Calculated properties

BTaC2 in P3m1, #156 was studied in PBEsol, where its density of states within about 0.2 eV of the Fermi level equals 0.427 states/eV per atom.
Within PET-OMAD-S (machine-learned potential), InGaAsSb in R3m, #160 (+1.5% isotropic strain within the (0001) plane) is found to have a volume of 29.2 Å³/atom.
Within PBEsol, WTeReSe9 in P3m1 is found to have an energy of formation of 0.14 eV/atom.
zinc orthosilicate-II (+1.2% uniaxial strain parallel to [001]) was studied in PBEsol, where its mean transverse strain equals -0.500 %.
Within LDA, Ba2SbTaO6 in Fm-3m, #225 is found to have an energy of formation of -2.84 eV/atom.
Within r2SCAN, MgTaInC in P-6m2 is found to have an energy of formation of -0.19 eV/atom.
HfWO5 in I4mm, #107 (at a pressure of 6 GPa) was studied in PBEsol (remark: doubtful), where its hole mass (harmonic mean over directions) equals 1.500 m_e.
When LiCoO2 (R-3m) is measured, the bulk modulus is 141 GPa (layered rhombohedral (O3), powder, 300 K, high-pressure synchrotron XRD). O3-lithium cobaltate was studied in r2SCAN, where its bulk modulus equals 164 GPa.
Within PBE, YAgO3 in P6_3cm, #185 (at a pressure of 4 GPa) is found to have a lattice constant a of 6.418 Å, a lattice constant c of 11.47 Å, a density of 5.957 g/cm³, a mean distance to the nearest neighbour of 2.089 Å, a shortest distance from Y to its first shell of neighbours of 2.289 Å and a longest distance from Y to its first shell of neighbours of 2.385 Å.
Ir2PtPdSi4 in Pm, #6 (+0.8% isotropic strain within the (001) plane) was studied in PET-MAD-S 1.6 (machine-learned potential), where its volume equals 14.7 Å³/atom.
When GaP (F-43m) is measured, the volume is 20.24 Å³/atom (diffraction). Within PBE, rock-salt gallium(III) phosphide in Fm-3m, #225 is found to have a volume of 17.2 Å³/atom.
In2SbBi in P4mm was studied in PBE+D3(BJ), where its lattice constant a equals 4.871 Å, its lattice constant c equals 4.805 Å, its density equals 8.160 g/cm³ and its mean distance to the nearest neighbour equals 3.073 Å.
Hf4CN3 in Cmmm, #65 (-1.5% uniaxial strain parallel to [010]) was studied in PBEsol, where its volume equals 11.4 Å³/atom.
In the lab, InSe (phase not stated) shows an electron mass of 0.143 m_e. beta-indium(II) selenide was studied in r2SCAN+rVV10+SOC, where its mean electron mass equals 0.11 m_e.
A sheet of SnZnSe2 was studied in PBE0@PBE, where its calculated band gap equals 2.71 eV.
Within PBE0@PBE, disodium disilicate (Na2Si2O5) in P4/mmm, #123 is found to have a calculated band gap of 3.71 eV.